Calculated properties

1. U₂KTe₆ (space group Immm, no. 71): WC magnetic moment per atom 0.42 μ_B/atom
2. In2Si2O7 (space group Fd-3m), +1% biaxial strain in the (001) plane: MACE-MPA-0+D3(BJ) (machine-learned potential) average volume per atom 9.8 Å^3/atom; vs experimental value: unstrained In2Si2O7 (C2/m): volume = 11.89 Å³/atom (300 K, diffraction)
3. naphthalene (C₁₀H₈), at p = 1 GPa: rVV10 average volume per atom 8.7 Å^3/atom; vs experimental value: C10H8 (P21/c) at ambient pressure: volume = 9.51 Å³/atom (293 K, diffraction)
4. BeSiSb2 (space group Aem2): r2SCAN crystallographic density Dx 4.711 g/cc, average nearest-neighbor distance 2.479 Å, unit-cell edge length a 8.254 Å, length of lattice vector b 8.253 Å, unit-cell parameter c 11.62 Å
5. CoZnKH₆ (space group P312, no. 149), at p = 15 GPa: PBEsol theoretical band gap Eg 0.00 eV
6. Li₇Nb (space group Fm3̄m, no. 225): HSE06 formation enthalpy 0.51 eV atom⁻¹
7. VZr₂N₃ (space group Immm, no. 71), +0.5% uniaxial deformation along [100]: PBEsol unit-cell edge length a 3.144 Å, length of lattice vector b 4.463 Å, unit-cell parameter c 9.316 Å, crystallographic density Dx 6.999 g/cc, average nearest-neighbor distance 2.179 Å, shortest center-to-vertex distance in the Zr coordination polyhedron 2.195 Å
8. HfSc₂Ba₃O₉ (space group P3̄m1, no. 164): r2SCAN average volume per atom 14.6 Å^3/atom